{"compound": "Be2PoTe", "space_group": "No. 156", "method": "HSE06", "computed smallest valence-to-conduction band separation at the same k-point [eV]": 2.77}
{"compound": "MoB2O6", "space_group": "No. 4", "method": "r²SCAN+U+rVV10", "computed smallest valence-to-conduction band separation at the same k-point [eV]": 2.95}
{"compound": "La3Ga5O12", "space_group": "Ia-3d", "method": "HSE06", "computed smallest valence-to-conduction band separation at the same k-point [eV]": 4.77, "computed band gap including spin-orbit coupling [eV]": 4.76}
{"compound": "SrB2S4", "space_group": "No. 148", "method": "HSE06", "computed smallest valence-to-conduction band separation at the same k-point [eV]": 3.94, "computed band gap including spin-orbit coupling [eV]": 3.94}
{"compound": "HfP2S6", "space_group": "P42/m", "method": "HSE06", "computed smallest valence-to-conduction band separation at the same k-point [eV]": 3.08, "computed band gap including spin-orbit coupling [eV]": 2.73}
{"compound": "barium iron tungsten oxide (Ba2FeWO8)", "space_group": "No. 82", "method": "HSE06", "computed smallest valence-to-conduction band separation at the same k-point [eV]": 3.54}
{"compound": "nickel chromate (NiCrO4)", "space_group": "No. 63", "method": "HSE06", "computed smallest valence-to-conduction band separation at the same k-point [eV]": 2.95}
{"compound": "La2CrO6", "space_group": "C2/c", "method": "HSE06", "computed smallest valence-to-conduction band separation at the same k-point [eV]": 3.30, "measured": "band gap = 2.39 eV (powder, diffuse reflectance absorption edge)"}
{"compound": "Os5As4S6", "space_group": "No. 14", "method": "HSE06", "computed smallest valence-to-conduction band separation at the same k-point [eV]": 0.96, "computed band gap including spin-orbit coupling [eV]": 0.78}
{"compound": "YAlO3", "space_group": "P63cm", "method": "HSE06", "computed smallest valence-to-conduction band separation at the same k-point [eV]": 5.69}
{"compound": "Cd2NbSbO7", "space_group": "P4122", "method": "HSE06", "computed smallest valence-to-conduction band separation at the same k-point [eV]": 3.81}
{"compound": "tellurium dioxide (TeO2)", "space_group": "No. 135", "method": "HSE06", "computed smallest valence-to-conduction band separation at the same k-point [eV]": 4.78, "computed band gap including spin-orbit coupling [eV]": 4.71, "measured": "TeO2 (alpha-TeO2 (paratellurite), P41212): smallest direct gap = 3.79 eV (powder, diffuse reflectance spectroscopy); TeO2 (amorphous): optical gap = 3.37 eV"}
{"compound": "calcium thorium phosphate (CaTh(PO4)2)", "space_group": "No. 62", "method": "HSE06", "computed smallest valence-to-conduction band separation at the same k-point [eV]": 7.12}
{"compound": "NaSiO(OH)3", "space_group": "R-3", "method": "HSE06", "computed smallest valence-to-conduction band separation at the same k-point [eV]": 7.27}
{"compound": "Ca3Cd7(OH)10Cl10", "space_group": "P3m1", "method": "HSE06+D3", "computed smallest valence-to-conduction band separation at the same k-point [eV]": 4.34, "computed band gap including spin-orbit coupling [eV]": 4.32, "volumetric mass density [g/cc]": 4.01, "E_compound − E_competing phases [meV atom⁻¹]": 4}
{"compound": "GeSbTe2I", "space_group": "No. 166", "method": "r2SCAN", "computed smallest valence-to-conduction band separation at the same k-point [eV]": 0.92}
{"compound": "ZnP2O6N2H6", "space_group": "No. 147", "method": "HSE06", "computed smallest valence-to-conduction band separation at the same k-point [eV]": 6.98}
{"compound": "Ge5As2Te8", "space_group": "P-3m1", "method": "HSE06", "computed smallest valence-to-conduction band separation at the same k-point [eV]": 0.34, "computed band gap including spin-orbit coupling [eV]": 0.10}
{"compound": "MgTi3V2Si2O16", "space_group": "No. 81", "method": "HSE06", "computed smallest valence-to-conduction band separation at the same k-point [eV]": 4.50}
{"compound": "CsLiCa2Re2O10", "space_group": "No. 129", "method": "HSE06", "computed smallest valence-to-conduction band separation at the same k-point [eV]": 3.22}
{"compound": "scheelite-type yttrium orthovanadate", "method": "HSE06", "computed smallest valence-to-conduction band separation at the same k-point [eV]": 4.40, "measured": "YVO4 (I41/amd): band gap = 3.8 eV"}
{"compound": "barium niobium fluoride (BaNbF7)", "space_group": "No. 205", "method": "PBEsol", "computed smallest valence-to-conduction band separation at the same k-point [eV]": 5.10}
{"compound": "BeInSiN3", "space_group": "No. 9", "method": "HSE06", "computed smallest valence-to-conduction band separation at the same k-point [eV]": 4.07, "computed band gap including spin-orbit coupling [eV]": 3.76}
{"compound": "germanium monosulfide (GeS)", "space_group": "No. 59", "method": "HSE06", "computed smallest valence-to-conduction band separation at the same k-point [eV]": 1.68, "computed band gap including spin-orbit coupling [eV]": 1.11, "measured": "GeS (Pnma): smallest direct gap = 1.59 eV (single crystal, 295 K, photoreflectance); GeS (orthorhombic distorted rocksalt, Pnma): band gap = 1.7 eV"}
{"compound": "ZnAlBO4", "space_group": "No. 62", "method": "HSE06", "computed smallest valence-to-conduction band separation at the same k-point [eV]": 6.33, "volumetric mass density [g/cc]": 4.51, "E_compound − E_competing phases [meV atom⁻¹]": 45}
{"compound": "CaBiO(CO3)F", "space_group": "Pca21", "method": "HSE06", "computed smallest valence-to-conduction band separation at the same k-point [eV]": 4.16}
{"compound": "PaNS", "space_group": "Pnma", "method": "HSE06", "computed smallest valence-to-conduction band separation at the same k-point [eV]": 1.44}
{"compound": "schmitterite (uranyl tellurite)", "method": "HSE06", "computed smallest valence-to-conduction band separation at the same k-point [eV]": 3.88}
{"compound": "ZrWTeO8", "space_group": "No. 5", "method": "HSE06", "computed smallest valence-to-conduction band separation at the same k-point [eV]": 4.52, "computed band gap including spin-orbit coupling [eV]": 4.34}
{"compound": "K6Nb5V5O28", "space_group": "P31m", "method": "r2SCAN", "computed smallest valence-to-conduction band separation at the same k-point [eV]": 2.57}
{"compound": "Ba2NbAs3", "space_group": "Pnma", "method": "HSE06", "computed smallest valence-to-conduction band separation at the same k-point [eV]": 1.08}
{"compound": "magnesium zinc beryllium telluride (MgZnBeTe3)", "space_group": "No. 9", "method": "HSE06", "computed smallest valence-to-conduction band separation at the same k-point [eV]": 3.14, "computed band gap including spin-orbit coupling [eV]": 2.63}